Simulation summary

## AlGa2PAs2 (I-4m2)
LDA results
calculated E_gap: 1.3 eV

## ordered In₀.₅Ga₀.₅S₀.₇₅Se₀.₂₅ (R3m, #160)
rVV10 results
E_f: -0.6 eV atom⁻¹

## PtCoO₂ delafossite, at a pressure of 15 GPa
r2SCAN results
unit cell dimension a: 2.765 Å
lattice constant c: 17.68 Å
ρ: 12.17 g/cm^3
average nearest-neighbor distance: 1.895 Å
minimum first-shell distance around Co: 1.869 Å
longest center-to-vertex distance in the Co coordination polyhedron: 1.869 Å
experiment: PtCoO2 (delafossite, R-3m) at ambient pressure: a = 2.82, c = 17.8 Å

## CaBe₂P₂ (P3̄m1, #164)
r2SCAN results
ρ: 2.482 g/cm^3
average nearest-neighbor distance: 2.360 Å
unit cell dimension a: 3.745 Å
lattice constant c: 6.613 Å
average of the 4 shortest interatomic distances from the Be site: 2.245 Å
experiment: a = 3.76, c = 6.641 Å (Guinier X-ray powder diffraction)

## CaScGa (P63/mmc)
N12 results
E_f: -0.3 eV atom⁻¹

## BiGaO₃ (R3c, #161)
DD-RSH-CAM results
calculated E_gap: 4.9 eV

## Pd₇Co (Fm3̄m, #225)
LDA results
average DOS within approximately ±0.2 eV of the Fermi level: 1.682 states/eV per atom
degree of spin polarisation around EF: -37.31 %
maximum atom-resolved spin moment: 2.044 μ_B

## SrHfPt2 (P4/mmm)
HSE06 results
Debye characteristic temperature from elastic data: 215.5 K

## NbVMn₂ (Fm3̄m, #225), lattice parameters set to NbVMo₂ values
r2SCAN results
remark: doubtful
average DOS within approximately ±0.2 eV of the Fermi level: 0.748 states/eV per atom
Fermi-surface average of vF: 4.384 10⁵ m/s
degree of spin polarisation around EF: -18.85 %
maximum atom-resolved spin moment: 2.998 μ_B

## Cs₃Cl₂Br (P3̄m1, #164)
HSE06 results
calculated minimum direct energy gap: 5.671 eV

## Hf₂Ta₃N₄ (P3̄m1, #164), lattice parameters set to Hf₂Zr₃N₄ values
r2SCAN+SOC results
average DOS within approximately ±0.2 eV of the Fermi level: 0.353 states/eV per atom

## TiMoSSe₃ (P3m1, #156)
HSE06+D3(BJ) results
atomic volume: 19 Å³/atom

## SrCa₂LaNi (P4/mmm, #123)
HISS results
average DOS within approximately ±0.4 eV of the Fermi level: 0.702 states/eV per atom

## CuAgAl2O4 (I-4)
HISS results
atomic volume: 12 Å³/atom

## BaPdPO6 (P312)
r2SCAN results
E_f: -1.7 eV atom⁻¹

## CaIn₂PbCl₆ (R3, #146)
PBEsol results
remark: doubtful: two programs disagree under PBEsol
birefringence Δn (ne − no): -0.035

## Cr3N2 (R-3m)
PBEsol results
remark: doubtful
K0: 196 GPa

## ordered Al₂S₂Te₀.₅Se₀.₅ (Cm, #8), biaxial ε∥ = -4.5%, (100) plane
r2SCAN+D3(BJ) results
atomic volume: 22 Å³/atom

## BaPbCl₄ (P4/mmm, #123)
LDA results
c33: 73.64 GPa
c44: 9.37 GPa
VRH Poisson's ratio: 0.360
polycrystalline P-wave velocity: 3.625 km s⁻¹
vt (polycrystal): 1.694 km s⁻¹
Debye characteristic temperature from elastic data: 186.5 K

## ordered Sr₀.₇₅Ca₁.₂₅NF (Cm, #8)
r2SCAN results
average distance between Sr and its 6 nearest neighbours: 2.595 Å
average distance between Ca and its 6 nearest neighbours: 2.573 Å

## Sc₂FePd (P4/mmm, #123)
rMS-RPBEl results
average DOS within approximately ±0.2 eV of the Fermi level: 0.250 states/eV per atom
Fermi-surface average of vF: 5.839 10⁵ m/s

## Ga2Al3Sb5 (R3m)
PBEsol results
calculated minimum direct energy gap: 0.530 eV

## CoGe₂I₆ (C2/m, #12)
r2SCAN+rVV10 results
ρ: 5.223 g/cm^3
average nearest-neighbor distance: 2.879 Å
unit cell dimension a: 15.48 Å
lattice constant b: 4.146 Å
lattice constant c: 9.965 Å
conventional unit cell angle β: 106.3 deg

## NaLi₂As (Fm3̄m, #225)
r2SCAN results
E_f: -0.7 eV atom⁻¹

## CsOsF₆ (R3̄, #148), uniaxial strain ε = -1.5% along [11̄00]
HSE06 results
remark: doubtful: two programs disagree under PBEsol
minimum first-shell distance around Cs: 3.144 Å

## LiNbOsGe (F4̄3m, #216)
MACE-MPA-0+D3(BJ) (machine-learned potential) results
remark: without LO-TO splitting
top zone-centre optical mode: 459 cm-1

## MnCN₂ (P6̄m2, #187)
PBEsol results
atomic volume: 11 Å³/atom

## Cd₄Bi (P3̄m1, #164)
r2SCAN results
E_f: 0.1 eV atom⁻¹

## In₃GaAl₃P₇ (R3m, #160)
PET-MAD-S 1.6 (machine-learned potential) results
c44: 34.13 GPa
VRH Poisson's ratio: 0.274
estimated Vickers hardness (empirical correlation): 5.844 GPa
polycrystalline P-wave velocity: 5.771 km s⁻¹
vt (polycrystal): 3.222 km s⁻¹
Debye characteristic temperature from elastic data: 377.4 K

## YCuSnSe₂S (Cc, #9), biaxial ε∥ = +1.2%, (100) plane
SevenNet-l3i5 (machine-learned potential) results
atomic volume: 24 Å³/atom

## Ir₂Pt (I4/mmm, #139)
r2SCAN+SOC results
average DOS within approximately ±0.2 eV of the Fermi level: 1.179 states/eV per atom
Fermi-surface average of vF: 4.510 10⁵ m/s

## Ti₃Si (Pm3̄n, #223)
optB86b-vdW results
average DOS within approximately ±0.2 eV of the Fermi level: 1.509 states/eV per atom